Simulation summary

Crystal; Symmetry; System; Theory; Remark; Result; experiment
B2 TiAu; Pm3̄m, #221; under an applied pressure of 7.5 GPa; r2SCAN+SOC; -; "D(E) averaged from about 0.2 eV below to about 0.2 eV above EF 0.782 states/eV per atom; largest local magnetic moment (spin contribution) 0.793 μB; largest single-atom μ_orb (magnitude) 0.028 μB"; TiAu (orthorhombic Pmma) at ambient pressure: ordered moment = 0.15 μB (for Ti, neutron diffraction)
L21 Co₂MnGa; -; -; r2SCAN-L; -; "D(E) averaged from about 0.2 eV below to about 0.2 eV above EF 0.591 states/eV per atom; ⟨vF⟩ 2.165 10⁵ m/s; spin polarisation of the electronic states near the Fermi level 53.22 %; largest local magnetic moment (spin contribution) 2.802 μB; energy per atom referenced to form 1 in space group P4/mmm -68.70 meV per atom"; ordered moment = 3 μB (L21, for Mn)
tetragonal FeCo₂Rh; I4/mmm, #139; -; v2-sregTM; -; "D(E) averaged from about 0.2 eV below to about 0.2 eV above EF 0.907 states/eV per atom; ⟨vF⟩ 3.361 10⁵ m/s; spin polarisation of the electronic states near the Fermi level -45.40 %; largest local magnetic moment (spin contribution) 2.710 μB"; -
cubic MgPtNiIn; F4̄3m, #216; under an applied pressure of 8 GPa; TM; -; "D(E) averaged from about 0.2 eV below to about 0.2 eV above EF 0.494 states/eV per atom; ⟨vF⟩ 6.823 10⁵ m/s"; -
full-Heusler FeCo₂Ge; -; -3% biaxial strain parallel to (110), zero out-of-plane strain; SOGGA; doubtful: the average over energy may be far from the value at the Fermi level itself, and can even change the other way; D(E) averaged from about 0.2 eV below to about 0.2 eV above EF 1.227 states/eV per atom; -
orthorhombic NbRu₄Al₃; Cmmm, #65; +1.6% (100) biaxial strain; TPSS; -; D(E) averaged from about 0.2 eV below to about 0.2 eV above EF 0.477 states/eV per atom; -
ZrHfSnTe6; P3m1; -; BEEF-vdW; -; "D(E) averaged from about 0.2 eV below to about 0.2 eV above EF 0.296 states/eV per atom; isotropic shear modulus μ (Hill approximation) 10.76 GPa; polycrystalline Young's modulus (Hill) 26.67 GPa; elastic tensor component C11 58.99 GPa; elastic tensor component C12 17.51 GPa; elastic tensor component C13 4.60 GPa"; -
tetragonal Co₂AgAl; P4/mmm, #123; -; DFT-LDA; -; "D(E) averaged from about 0.2 eV below to about 0.2 eV above EF 1.236 states/eV per atom; ⟨vF⟩ 1.816 10⁵ m/s; spin polarisation of the electronic states near the Fermi level -80.16 %; largest local magnetic moment (spin contribution) 1.126 μB"; -
tetragonal W₂Co₃Al; P4/mmm, #123; -; DFT (PBEsol); -; D(E) averaged from about 0.2 eV below to about 0.2 eV above EF 0.502 states/eV per atom; -
α-cobalt metal; P6₃/mmc, #194; -; DFT (PBEsol); -; "D(E) averaged from about 0.2 eV below to about 0.2 eV above EF 0.832 states/eV per atom; ⟨vF⟩ 3.806 10⁵ m/s; spin polarisation of the electronic states near the Fermi level -60.70 %; largest local magnetic moment (spin contribution) 1.613 μB; relative total energy (Pm3̄n phase taken as zero) -111.4 meV per atom"; ordered moment = 1.72 μB (for Co, 0 K, neutron diffraction)
1T-NbS2; P-3m1; -; TPSS; -; "D(E) averaged from about 0.2 eV below to about 0.2 eV above EF 0.602 states/eV per atom; ⟨vF⟩ 4.476 10⁵ m/s"; -
orthorhombic MoRu₂B₄; Immm, #71; fixed MoFe₂B₄ cell; WC; -; D(E) averaged from about 0.2 eV below to about 0.2 eV above EF 0.508 states/eV per atom; -
monoclinic BiSbTe₃; C2/m, #12; -; DFT (PBEsol); -; D(E) averaged from about 0.2 eV below to about 0.2 eV above EF 0.124 states/eV per atom; -
orthorhombic Ni₂AlB₂; Cmmm, #65; -; DFT (r2SCAN); -; D(E) averaged from about 0.2 eV below to about 0.2 eV above EF 0.231 states/eV per atom; -
orthorhombic Fe₂Co₄Si₃Ge; Pmm2, #25; -; vdW-DF-cx; -; "D(E) averaged from about 0.2 eV below to about 0.2 eV above EF 0.779 states/eV per atom; spin polarisation of the electronic states near the Fermi level -29.24 %; largest local magnetic moment (spin contribution) 1.966 μB"; -
monoclinic HgInAs; C2/m, #12; uniaxial strain ε = -1.2% along [001]; MGGAC; -; D(E) averaged from about 0.2 eV below to about 0.2 eV above EF 0.324 states/eV per atom; -